Calculated properties

We ran r²SCAN on monoclinic Cr5Ag7O12 (C2) and found that its largest local spin magnetic moment μ_spin is 2.990 μ_B.
When cubic La2NiSnO6 (Fm-3m) (at a pressure of 10 GPa) is calculated with WC, the largest local spin magnetic moment μ_spin is 1.507 μ_B.
We ran GGA-PBEsol on trigonal CoZnO2 (P3m1) (ε_biax = +2.4% in the (0001) plane) and found that its largest local spin magnetic moment μ_spin is 2.529 μ_B, its E_strain is 7.388 meV atom⁻¹ and its mean in-plane normal stress in the tension-positive convention is 3.873 GPa.
When Ta7Mn6B2C6 (P6/m) is calculated with GGA-PBE, the largest local spin magnetic moment μ_spin is 0.840 μ_B.
Experiment gives unstrained AgCrS2 (R3m) an ordered moment of 2.66 μB (for Cr, 1.5 K, neutron powder diffraction). When AgCrS2 (R3m) (+2% uniaxial strain along [0001], other dimensions held) is calculated with r²SCAN+rVV10, the largest local spin magnetic moment μ_spin is 3.047 μ_B.
When unstrained NaMnF4 (P21/c) is measured, the ordered moment is 3.52 μB (for Mn, neutron diffraction). We ran GGA-PBE on NaMnF4 (P21/c) (+1% biaxial strain in the (001) plane) and found that its largest local spin magnetic moment μ_spin is 3.684 μ_B, its E_strain is 0.274 meV atom⁻¹ and its mean in-plane normal stress in the tension-positive convention is 0.724 GPa.
When rhombohedral ScBi2FeO6 (R3) (shear strain of +6.75% between the [11-20] and [0001] directions) is calculated with LDA+U (remark: not the ground state), the largest local spin magnetic moment μ_spin is 4.067 μ_B.
As measured, BiFeO3 (R3c) has an ordered moment of 3.8 μB (for Fe, approximate). We ran GGA-PBEsol on rhombohedral BiFeO3 (R3c) and found that its largest local spin magnetic moment μ_spin is 3.610 μ_B.
We ran GGA-PBE on La2MnAlO6 (P4/mmm) and found that its largest local spin magnetic moment μ_spin is 2.845 μ_B.
We ran r²SCAN on ScAu2FeO4 (C2/m) (+0.5% biaxial strain in the (001) plane) and found that its largest local spin magnetic moment μ_spin is 4.056 μ_B, its E_strain is 0.341 meV atom⁻¹ and its mean in-plane normal stress in the tension-positive convention is 1.130 GPa.
We ran HSE on tetragonal K3Mn2Cl7 (I4/mmm) and found that its largest local spin magnetic moment μ_spin is 4.576 μ_B.
We ran PBE+U on tetragonal Sr3Co2O5F2 (I4/mmm) and found that its largest local spin magnetic moment μ_spin is 2.070 μ_B.
When tetragonal lithium hexafluoromanganate(IV) (Li2MnF6) (P4_2/mnm) is calculated with PBE+U, the largest local spin magnetic moment μ_spin is 2.922 μ_B.
We ran PW91 on BiFe2SbO6 (Cm) and found that its largest local spin magnetic moment μ_spin is 3.842 μ_B.
We ran r²SCAN on SrMnSbF (P4/nmm) and found that its largest local spin magnetic moment μ_spin is 4.096 μ_B.
When tetragonal Ba3CoO4F (I4/mcm) is calculated with PBE+U, the largest local spin magnetic moment μ_spin is 2.940 μ_B.